* In2Te (Cmcm), at 2 GPa: HSE06 cell volume per atom 29.1 Å³/atom
* WNi5Al4 (P4/mmm), +3% biaxial strain in the (001) plane: PET-MAD-S 1.6 (machine-learned potential) cell volume per atom 12.2 Å³/atom
* fcc argon (No. 225): rVV10 cell volume per atom 34.5 Å³/atom
* LaMnSbO6 (No. 149): PET-OMat-S (machine-learned potential) cell volume per atom 13.6 Å³/atom
* SnSe2 (R-3m): rev-vdW-DF2 cell volume per atom 27.0 Å³/atom [measured: SnSe2 (P-3m1): volume = 25.64 Å³/atom (diffraction)]
* Sr4MgZnSb4 (No. 8): PET-OMAD-S (machine-learned potential) cell volume per atom 32.1 Å³/atom
* HgCdSeTe (No. 115): PET-OMat-S (machine-learned potential) cell volume per atom 33.4 Å³/atom
* Ta4IrZn3 (No. 47): PBEsol cell volume per atom 15.5 Å³/atom